Simulation summary

## InGa4AlSb6 (space group P3m1)
HISS+SOC results
calculated band gap: 0.55 eV

## Ga2Al2BP5 (space group #160)
r2SCAN results
calculated band gap: 1.09 eV

## MgPb4Te3SSe (space group #8)
LC-ωPBE+SOC results
calculated band gap: 4.16 eV

## Sr3CaTa2O9 (space group P-3m1)
DD-r²SCANH results
calculated band gap: 6.03 eV

## BeZn4S5 (space group I-4m2)
PBEsol+U results
calculated band gap: 3.04 eV

## TiRuRhGe (space group #216), at the lattice parameters of MnRuRhGe
HSE12 results
calculated band gap: 0.00 eV

## ScHfRh2 (space group #225)
TM results
calculated band gap: 0.00 eV

## SnCSi (space group #44)
HSE12s results
calculated band gap: 0.00 eV

## GaSbSe4 (space group #112)
HSE06+D3 results
calculated band gap: 2.38 eV

## Hf4MoPd (space group P4/mmm)
r²SCAN+SOC results
calculated band gap: 0.00 eV

## Sn7S5Se2 (space group #166)
rMS-RPBEl results
calculated band gap: 0.00 eV

## chalcopyrite magnesium silicon nitride, at 10 GPa
GW (G₀W₀@HSE06) results
calculated band gap: 5.37 eV
expt.: MgSiN2 (wurtzite-type superstructure, orthorhombic, Pna21) at ambient pressure: band gap 5.6 eV (powder, X-ray absorption and emission spectroscopy)

## AuGa (space group #194)
PBEsol results
calculated band gap: 0.00 eV
expt.: AuGa (B31): band gap 0 eV (a metal, no gap)

## pirquitasite (AZTS) (space group #82), at 8 GPa
HSE06 results
calculated band gap: 1.82 eV

## Ru2CoPtNi2Al6 (space group #107)
optB88-vdW results
calculated band gap: 0.00 eV

## YNiLiSi2 (space group #119)
HSE06 results
calculated band gap: 0.00 eV